First-principles data

When pyrochlore Lu₂V₂O₇ is calculated with r2SCAN+U, the calculated direct gap Eg^dir is 0.87 eV.
When full-Heusler ScAu₂Al is calculated with r²SCAN, the V/N is 17.5 Å³ per atom.
We ran r²SCAN on the monoclinic Ca₈Mg₈ZrO₄(AsO₄)₇F₈ (100) surface (C2, no. 5) and found that its surface energy per unit area is 1.05 J m-2.
We ran r²SCAN on the hydrogen interstitial (Hᵢ) in hexagonal Sr₂Pt₃In₄ (P6̄2m, no. 189) and found that its E_bind (single H interstitial) is 0.02 eV, its effective volume of one added hydrogen atom is 2.4 Å^3 and its net spin moment change of the simulation cell after inserting one hydrogen atom is 0.00 Bohr magnetons.
We ran r²SCAN on the (201) surface of Pd8Ge2As (C2/m) and found that its surface energy per unit area is 1.24 J m-2.
When PbB2Se4 (P21/c) is calculated with r2SCAN, averaged at 300 K, over all directions, the average effective mass of holes is 1.03 m_0.
When the monoclinic Y₆As₅Se (131) surface (C2/m, no. 12) is calculated with r²SCAN, the surface energy per unit area is 0.72 J m-2.
We ran r²SCAN on Zr2Si (P-62m) and found that its E_form of the lowest-energy stoichiometric antisite pair is 3.43 eV.
When cubic SrPb₇Ti₈O₂₄ (Pm3̄m, no. 221) is calculated with HSE, the calculated band-gap energy is 2.70 eV.
When the rhombohedral Sc₃Hf₅N₈ (011̄2) surface (R3̄m, no. 166) is calculated with r²SCAN, the r2SCAN energy change on adsorption of H₂O without dissociation is -0.72 eV.
We ran r²SCAN on the (114) surface of Sc3Cu4Ge4 (Immm) and found that its surface energy per unit area is 1.49 J m-2.
When the orthorhombic La₃IrSn (103) surface (Pnma, no. 62) is calculated with r²SCAN, the surface energy per unit area is 0.81 J m-2.
We ran r2SCAN+rVV10 on rhombohedral YCoSc₆Br₁₂ (R3̄, no. 148) and found that its calculated band-gap energy is 0.63 eV.
When monoclinic CaIn₂F₈ (C2/m, no. 12) is calculated with r2SCAN+rVV10, the heat of formation is -3.19 eV atom⁻¹.
When the monoclinic ScAl₃N₄ (101̄) surface (Cm, no. 8) is calculated with G0W0@r2SCAN, with the vacuum from r2SCAN (remark: from the mean of two faces 1.8 eV apart), the G0W0 electron affinity of the most stable surface is 1.09 eV and the G₀W₀ ionization energy (IE) of the lowest-energy facet is 6.52 eV.
We ran r²SCAN on cubic CoGaSn (F4̄3m, no. 216) and found that its ρ_calc is 8.09 g/cm^3, its E_hull (compound itself excluded from the hull) is 127 meV atom⁻¹, its E_coh is 3.61 eV atom⁻¹ and its electronic DOS g(EF) is 0.64 per eV per atom.
We ran r²SCAN on the orthorhombic Rh₆CuIn₃Ga₂ (100) surface (Cmmm, no. 65) and found that its work function φ is 4.62 eV.
We ran r2SCAN+rVV10 on triclinic KGaH₄P₄O₁₄ (P1̄, no. 2) and found that its V/N is 11.0 Å³ per atom.
We ran r2SCAN+rVV10 on rhombohedral MnAl₁₅Sb₁₂As₄ (R3m, no. 160) and found that its ρ_calc is 4.19 g/cm^3, its E_hull (compound itself excluded from the hull) is 57 meV atom⁻¹, its E_coh is 3.57 eV atom⁻¹ and its electronic DOS g(EF) is 0.13 per eV per atom.
When ScNiZn (Pnma) is calculated with r2SCAN+rVV10, the ρ_calc is 6.19 g/cm^3, the E_hull (compound itself excluded from the hull) is 21 meV atom⁻¹, the E_coh is 4.06 eV atom⁻¹ and the electronic DOS g(EF) is 0.49 per eV per atom.
When LiAsSe2 (Cc) is calculated with vdW-DF3-opt2, the ρ_calc is 4.64 g/cm^3 and the E_hull (compound itself excluded from the hull) is -10 meV atom⁻¹.
We ran the study of doping limits (r2SCAN, against HSE06's band edges) on FeSi-type OsSi (P2₁3, no. 198) and found that its n-type doping limit below the CBM is 0.36 eV, its lowest Fermi level attainable by p-type doping, referenced to the VBM is -0.86 eV and its lesser of the p-type doping limit above EV and the n-type doping limit below EC is -0.86 eV.
When orthorhombic Sr₂Pt₃Ga₅ (Ibam, no. 72) is calculated with r²SCAN, the V/N is 19.6 Å³ per atom.
We ran r²SCAN on Y6SbO12 (R-3) and found that its elongation of the equilibrium crystal shape is 1.01, its flatness of the equilibrium crystal shape is 1, its Wulff area fraction of the main facet family is 74 %, its surface energy weighted by Wulff facet area fractions is 0.96 J m-2, its E_form (5 nm NP) is -3.268 eV atom⁻¹ and its Wulff crystal sphericity is 0.86.
As measured, CaFeSi2O6 (C2/c) has a shear modulus of 61.8 GPa (Brillouin scattering). We ran r2SCAN+U on monoclinic CaFeSi₂O₆ (C2/c, no. 15) and found that its shear modulus of elasticity is 51 GPa and its E-modulus is 134 GPa.
When cubic NdZn₃V₄O₁₂ (Im3̄, no. 204) is calculated with r²SCAN (remark: 4f moments left out; the magnetic order is undecided), the maximum on-site magnetic moment is 1.09 Bohr magnetons, the magnetization is 0.29 T and the spin polarization ratio at the Fermi energy (absolute value) is 100 %.
When orthorhombic La₂P₄O₁₃ (C222₁, no. 20) is calculated with r²SCAN, the ρ_calc is 3.44 g/cm^3, the E_hull (compound itself excluded from the hull) is 20 meV atom⁻¹ and the E_coh is 5.96 eV atom⁻¹.
When monoclinic Ti₁₅CrSi₁₆ (Cm, no. 8) is calculated with r²SCAN, the heat of formation is -0.74 eV atom⁻¹.
When orthorhombic Sm₃AgN (Imma, no. 74) is calculated with r²SCAN, the V/N is 23.3 Å³ per atom.
We ran r²SCAN on the orthorhombic La₃AuN (101) surface (Pnma, no. 62) and found that its surface energy per unit area is 0.88 J m-2.
We ran r²SCAN on the (100) surface of Cu2InGaTe4 (I-4) and found that its surface energy per unit area is 0.57 J m-2.
When interstitial Al in HoY3Fe4Ge8O28 (P1) is calculated with r2SCAN+U (remark: with one Fe atom pushed out of its site), the single-Al insertion potential is 0.99 V and the effective volume of one added aluminum atom is 16.6 Å^3.